Q: What does r2SCAN+D3(BJ) give for orthorhombic ClGaS (Amm2) ((001)-plane biaxial strain: +0.75%)?
A: The average electron effective mass is 0.32 mₑ.

Task: estimate the LDA result for BaHfSb2O8 (C2/m).
Answer: average electron effective mass 0.45 mₑ

Q: What does LDA give for MgSnO3 (P4mm)?
A: The average electron effective mass is 0.20 mₑ.

Q: What does HSE06 give for triclinic Mo2Na2O7 (P-1) (remark: doubtful)?
A: The average electron effective mass is 4.44 mₑ.

Q: What does LDA give for K2NiF4-type Ca2GeO4 (I4/mmm) (+1.5% biaxial strain parallel to (100), zero out-of-plane strain)?
A: The average electron effective mass is 0.41 mₑ.

Task: estimate the HSE06 result for MgGaSiN3 (Cc).
Answer: average electron effective mass 0.32 mₑ

Task: estimate the PBEsol result for rhombohedral As2BaLi4 (R-3m) (cell parameters taken from BaLi4Sb2).
Answer: average electron effective mass 0.41 mₑ

Q: What does r2SCAN+D3(BJ) give for monoclinic BCl5GeH3PPb (P21/m) (external pressure of 1 GPa)?
A: The average electron effective mass is 1.06 mₑ.

Q: What does mTASK give for tetragonal BiO6Pb2Ta (I4/m)?
A: The average electron effective mass is 0.46 mₑ.

Q: What does AM05 give for orthorhombic ordered K0.2Na0.8I (Immm)?
A: The average electron effective mass is 0.29 mₑ.

Q: What does TASK give for pyrite-type GeN2 (Pa-3)?
A: The average electron effective mass is 0.51 mₑ.

Q: What does r2SCAN+D3(BJ) give for rhombohedral In2S2Se (R-3m)?
A: The average electron effective mass is 0.25 mₑ.

Q: What does HSE06 give for orthorhombic ordered Hf0.5Zr0.5O2 (Cmmm) (remark: doubtful)?
A: The average electron effective mass is 0.84 mₑ.

As measured, GaInO4Zn (amorphous) has an electron mass of 0.34 m_e.
Q: What does PBEsol give for rhombohedral GaInO4Zn (R3m)?
A: The average electron effective mass is 0.19 mₑ.

Task: estimate the vdW-DF-cx result for rhombohedral COTe (R3m) ([11-20] axis strained by +2%, remaining dimensions unchanged) (remark: doubtful).
Answer: average electron effective mass 1.20 mₑ

Q: What does r2SCAN give for AlS (Pnnm)?
A: The average electron effective mass is 1.28 mₑ.

In the lab, Ga2O3 (beta, monoclinic, C2/m) shows an electron mass of 0.28 m_e.
Task: estimate the PBEsol result for monoclinic Ga2O3 (C2/m).
Answer: average electron effective mass 0.24 mₑ

Q: What does r2SCAN give for trigonal ordered Hg0.5Zn0.5SiO3 (P3m1) (remark: doubtful: the gap is so narrow that the bands may be inverted)?
A: The average electron effective mass is 0.15 mₑ.

Task: estimate the PBEsol result for titanite-type CaGe2O5 (C2/c) ((100)-plane biaxial strain: -2.4%).
Answer: average electron effective mass 0.35 mₑ

Task: estimate the optPBE-vdW result for triclinic Cu2HgS2SeSiTe (P1) ((001)-plane biaxial strain: -3%).
Answer: average electron effective mass 0.10 mₑ

Task: estimate the PBEsol result for NiTa2O6 (P-421m) (remark: doubtful).
Answer: average electron effective mass 5.74 mₑ

Q: What does r2SCAN+D3(BJ) give for monoclinic C16H6S6 (C2/c) (external pressure of 1.5 GPa) (remark: doubtful)?
A: The average electron effective mass is 2.42 mₑ.

Q: What does HSE06 give for tetragonal CuFSeSr (P4/nmm)?
A: The average electron effective mass is 0.28 mₑ.

Q: What does PBEsol give for orthorhombic AlKO2 ((001)-plane biaxial strain: -0.8%)?
A: The average electron effective mass is 0.42 mₑ.